Calculated properties

We ran r²SCAN+D3(BJ) on P2S (space group P21/m, No. 11) and found that its V/N is 19.5 Å^3/atom.
When Ru2CoAl4 (space group R-3m, No. 166) (uniaxial strain ∥ [11-20]: -1%) is calculated with r2SCAN meta-GGA, the V/N is 14.1 Å^3/atom.
We ran DFT (PBEsol) on Sr4SbCl5 (space group Immm, No. 71) and found that its V/N is 31.5 Å^3/atom.
We ran optB88-vdW on Mg4TeS2Se (space group Pmm2, No. 25) and found that its V/N is 26.8 Å^3/atom.
We ran AM05 on YZn2Ge (space group P4/mmm) (+0.8% biaxial strain in the (001) plane) and found that its V/N is 18.3 Å^3/atom.
When HfPtPd2 (space group P4/mmm, No. 123) is calculated with PET-OMAD-S (machine-learned potential), the V/N is 15.6 Å^3/atom.
When Ga3AlN2As2 (space group Cm, No. 8) is calculated with DFT-LDA, the V/N is 16.1 Å^3/atom.
We ran DFT (PBEsol) on MgCd5Ir4Ag2 (space group I4/mmm) and found that its V/N is 16.5 Å^3/atom.
When ordered Ga0.5Al0.5P (space group R3m, No. 160) is calculated with DFT-LDA, the V/N is 20.0 Å^3/atom.
We ran r²SCAN+rVV10 on Ge2STe (space group R3m) (at 6 GPa) and found that its V/N is 21.1 Å^3/atom.
We ran DFT (PBEsol) on ordered InP0.4As0.6 (space group C2, No. 5) and found that its V/N is 27.0 Å^3/atom.
We ran mBEEF on YCuIn5 (space group P4/mmm, No. 123) and found that its V/N is 23.1 Å^3/atom.
We ran PET-OMAD-S (machine-learned potential) on Cu2ZnCl4 (space group P-42m, No. 111) and found that its V/N is 20.8 Å^3/atom.
When K2PbSe2O8 (space group R-3m) (-0.8% biaxial strain in the (11-20) plane) is calculated with r2SCAN meta-GGA, the V/N is 15.1 Å^3/atom.
We ran DFT (PBEsol) on half-Heusler VFeSb (-2.4% (001) biaxial strain) and found that its V/N is 15.2 Å^3/atom.
We ran r²SCAN+rVV10+SOC on Ta2NbRu6Pt3 (space group C2/m) (at 4 GPa) and found that its V/N is 14.4 Å^3/atom.
When Mn3Co (space group Pmmm, No. 47) is calculated with DFT (PBEsol) (remark: doubtful), the V/N is 10.4 Å^3/atom.
We ran DFT (PBEsol) on Li2InAlSeS3 (space group P1, No. 1) (+0.8% (001) biaxial strain) and found that its V/N is 21.9 Å^3/atom.
We ran PET-OMat-S (machine-learned potential) on Ga3AlPAs3 (space group Pmm2, No. 25) (uniaxial strain ∥ [010]: +1.5%) and found that its V/N is 23.2 Å^3/atom.
We ran r2SCAN meta-GGA on Ca2LaNi (space group P4mm, No. 99) and found that its V/N is 31.0 Å^3/atom.
In experiments on unstrained InP (F-43m), the volume is 25.41 Å³/atom (diffraction). We ran r²SCAN0 on WZ indium phosphide (uniaxial strain ∥ [1-100]: +1.5%) and found that its V/N is 25.4 Å^3/atom.
When CuGa3As2Se2 (space group P-4m2, No. 115) is calculated with r2SCAN meta-GGA, the V/N is 22.3 Å^3/atom.
When Li2BaAsP (space group I4mm) is calculated with MS-PBEl, the V/N is 21.3 Å^3/atom.
When Cs2MgPbSe4 (space group I-42m, No. 121) is calculated with DFT (PBEsol), the V/N is 32.5 Å^3/atom.
When CdZn3Se2Te2 (space group R3m, No. 160) (uniaxial strain ∥ [11-20]: +2.25%) is calculated with Stillinger-Weber (force field), the V/N is 26.9 Å^3/atom.
We ran rVV10 on copper(I) cyanide (space group R3m, No. 160) and found that its V/N is 16.1 Å^3/atom.
When Na2AsPS4 (space group P1, No. 1) is calculated with optB86b-vdW, the V/N is 22.6 Å^3/atom.
When TiPtSi (space group F-43m) (at 6 GPa) is calculated with SCAN+rVV10, the V/N is 16.0 Å^3/atom.
As measured, ZnO (P63mc) has a volume of 11.80 Å³/atom (diffraction). When zinc oxide (space group P3m1, No. 156) is calculated with Tersoff (force field), the V/N is 11.8 Å^3/atom.
We ran TM on K2NaTiOF5 (space group I4mm, No. 107) (remark: doubtful: the cell isn't fully relaxed) and found that its V/N is 14.2 Å^3/atom.
When RbBiTe2 (space group R-3m, No. 166) is calculated with PET-OMat-S (machine-learned potential), the V/N is 40.0 Å^3/atom.
We ran PET-OMat-S (machine-learned potential) on HfZrMoN3 (space group P63mc, No. 186) and found that its V/N is 11.2 Å^3/atom.